DFT results

Q: What does DFT (r2SCAN) give for the zirconium ruthenium oxide ZrRu2O5 (Pnma, orthorhombic)?
A: The V/N is 10 Å³ per atom.

Q: What does DFT (r2SCAN) give for WAlCN (Pnnm, orthorhombic)?
A: The V/N is 9 Å³ per atom.

Task: estimate the optB86b-vdW result for As2TeSeS (P21/m, monoclinic).
Answer: V/N 26 Å³ per atom

Q: What does DFT (r2SCAN) give for rutile-type ZrO2 (NSP calculation)?
A: The V/N is 13 Å³ per atom.
Experimentally, ZrO2 (P21/c) has a volume of 11.88 Å³/atom (diffraction).

Q: What does DFT (r2SCAN) give for Sr2Fe3PoO6 (I-42m, tetragonal)?
A: The V/N is 20 Å³ per atom.

Task: estimate the hybrid DFT (HSE06) result for SrLaAlTiO6 (F-43m).
Answer: V/N 11 Å³ per atom

Q: What does DFT (r2SCAN) give for Al2SiO5 (C2/c, monoclinic)?
A: The V/N is 8 Å³ per atom.
Experimentally, Al2SiO5 (P-1) has a volume of 9.13 Å³/atom (diffraction).

Q: What does DFT (r2SCAN) give for MgScSbO5 (Cmc21)?
A: The V/N is 13 Å³ per atom.

Q: What does DFT (r2SCAN) give for the lithium holmium cadmium phosphide LiHoCdP2 (P-3m1, trigonal)?
A: The V/N is 20 Å³ per atom.

Task: estimate the r2SCAN+rVV10 result for Ga2RuOS2 (Pc, monoclinic).
Answer: V/N 18 Å³ per atom

Q: What does DFT (r2SCAN) give for the barium gallium titanium nitride Ba3GaTiN4 (C2, monoclinic)?
A: The V/N is 20 Å³ per atom.

Q: What does DFT (r2SCAN) give for Be8Ni8Cr14UO40 (P2/m)?
A: The V/N is 10 Å³ per atom.